monoclinic Ge3SSeTe in Cm
functional: HSE06@PBE
computed smallest direct gap: 0.196 eV

ordered Ge<sub>0.5</sub>Si<sub>0.5</sub>O<sub>2</sub> in P2<sub>1</sub>, monoclinic
functional: HSE06@PBE
computed smallest direct gap: 6.479 eV

(11-20) rhombohedral GeTe surface, 6.3 Å film
functional: PBE0@PBE
computed smallest direct gap: 1.674 eV

(110) Li<sub>2</sub>O surface in Fm-3m, cubic, 8.2 Å film
functional: DFT-PBEsol
computed smallest direct gap: 3.484 eV

(100) ordered ZnSe<sub>0.2</sub>Te<sub>0.8</sub> surface in I-4, tetragonal, 14.2 Å film
functional: DFT-PBE
computed smallest direct gap: 1.241 eV

(100) beta-Ga<sub>2</sub>O<sub>3</sub> surface in C2/m, monoclinic, 18.2 Å film
functional: DFT-PBEsol
computed smallest direct gap: 1.926 eV
lab value: bulk Ga2O3 (β, C2/m): smallest direct gap 4.9 eV (ARPES)

(010) ordered Mg<sub>0.5</sub>Zn<sub>0.5</sub>O surface in Pmmn, orthorhombic, 8.5 Å film
functional: HSE06@PBE
computed smallest direct gap: 4.105 eV
lab value: Mg0.5Zn0.5O (alloy, P63mc): band gap 4.5 eV (film)

(001) rock salt CaSe surface, 14.7 Å film
functional: HSE06@PBE
computed smallest direct gap: 3.317 eV
lab value: bulk CaSe (NaCl structure, Fm-3m): smallest direct gap 4.9 eV (2 K, at X)

GeTe<sub>4</sub>Zr in Cmc2<sub>1</sub>, orthorhombic
functional: HSE06@PBE
computed smallest direct gap: 1.008 eV

Au2S3 in Fdd2
functional: DFT-PBEsol
remark: doubtful: the gap is so narrow that the bands may be crossed or inverted
computed smallest direct gap: 0.064 eV

ordered In<sub>0.5</sub>Ga<sub>0.5</sub>Se in P-3m1, trigonal, nanosheet, 2 layers
functional: PBE+D3(BJ)
computed smallest direct gap: 1.179 eV

(001) rock salt PbS surface, 11.7 Å film
functional: HSE06@PBE
computed smallest direct gap: 1.544 eV
lab value: bulk PbS (rocksalt, Fm-3m): smallest direct gap 0.41 eV (300 K)

rutile HfO<sub>2</sub> in P4<sub>2</sub>/mnm, tetragonal
functional: DFT-PBEsol
computed smallest direct gap: 3.966 eV
lab value: HfO2 (monoclinic, P21/c): smallest direct gap 5.61 eV (powder, 300 K, diffuse reflectance)

(11-20) La<sub>2</sub>O<sub>6</sub>W surface in R-3, rhombohedral, 6.4 Å film
functional: DFT-PBE
computed smallest direct gap: 3.224 eV

(11-20) KS<sub>2</sub>Y surface in R-3m, rhombohedral, 6.1 Å film
functional: AM05
computed smallest direct gap: 1.702 eV

(010) O<sub>4</sub>SiZn<sub>2</sub> surface in Pbam, orthorhombic, 14.0 Å film
functional: PBE0
computed smallest direct gap: 4.568 eV
lab value: bulk O4SiZn2 (willemite, R-3): band gap 5.4 eV

ClFLi<sub>2</sub> in P4/mmm, tetragonal
functional: DFT (LDA)
computed smallest direct gap: 6.112 eV

ordered In<sub>0.5</sub>Ga<sub>0.5</sub>N, (11-20) surface slab, about 8 Å thick (on the ordered crystal's own axes)
functional: SCAN
computed smallest direct gap: 1.006 eV

ordered MoS<sub>1.5</sub>Se<sub>0.5</sub> in C2/m, monoclinic, nanosheet, 2 layers
functional: GLLB-SC
computed smallest direct gap: 2.048 eV

4H-S<sub>2</sub>Sn, nanosheet, 4 layers
functional: PBE0@PBE
computed smallest direct gap: 3.023 eV
lab value: bulk S2Sn (CdI2 type, P-3m1): smallest direct gap 2.88 eV (single crystal, forbidden direct transitions, optical absorption)

chalcopyrite ZnGeP2 in I-42d, (110) surface, 7.7 Å film
functional: PBE0@PBE
computed smallest direct gap: 2.461 eV
lab value: bulk ZnGeP2 (I-42d): smallest direct gap 2.39 eV (300 K, reflectance spectra)

(010) HfO<sub>4</sub>Si surface in Cmmm, orthorhombic, 9.8 Å film
functional: HSE06@PBE
computed smallest direct gap: 3.046 eV

(0001) O<sub>2</sub>Sn surface in P3<sub>1</sub>21, trigonal, 6.3 Å film
functional: HSE06@PBE
computed smallest direct gap: 2.941 eV
lab value: O2Sn (P42/mnm): band gap 3.5 eV (n-type electrode)

Si3C2Ge in C2221
functional: GLLB-SC
computed smallest direct gap: 0.838 eV

Ag<sub>2</sub>Na<sub>2</sub>OTe in Cmm2, orthorhombic
functional: DFT-PBE
computed smallest direct gap: 1.718 eV

(11-20) In<sub>2</sub>S<sub>3</sub> surface in R-3, rhombohedral, 6.5 Å film
functional: DFT-r2SCAN
computed smallest direct gap: 2.210 eV
lab value: bulk In2S3 (β, I41/amd): smallest direct gap 2.0 eV (300 K, optical)

ordered Sn<sub>0.75</sub>Si<sub>0.25</sub>S<sub>2</sub> in C2/m, monoclinic, nanosheet, 1 layer
functional: DFT (LDA)
computed smallest direct gap: 1.099 eV

(100) orthorhombic N<sub>2</sub>SiZn surface in Pna2<sub>1</sub>, orthorhombic, 13.2 Å film
functional: HSE06@PBE
computed smallest direct gap: 3.397 eV

(100) rutile-type O<sub>2</sub>Si surface, 4.2 Å film
functional: HSE06@PBE
computed smallest direct gap: 6.516 eV
lab value: bulk O2Si (P42/mnm): optical gap 8.75 eV (single crystal, 290 K, optical absorption threshold)

Be<sub>2</sub>Cd<sub>3</sub>S<sub>4</sub>Te in I-4m2, tetragonal
functional: r2SCAN+D3(BJ)
computed smallest direct gap: 1.305 eV

(0001) beta-Ge<sub>3</sub>N<sub>4</sub> surface in P6<sub>3</sub>/m, hexagonal, 7.8 Å film
functional: PBE0@PBE
computed smallest direct gap: 2.507 eV

(11-20) BiLi<sub>2</sub>NbO<sub>6</sub> surface in R-3, rhombohedral, 7.8 Å film
functional: HSE06@PBE
computed smallest direct gap: 2.555 eV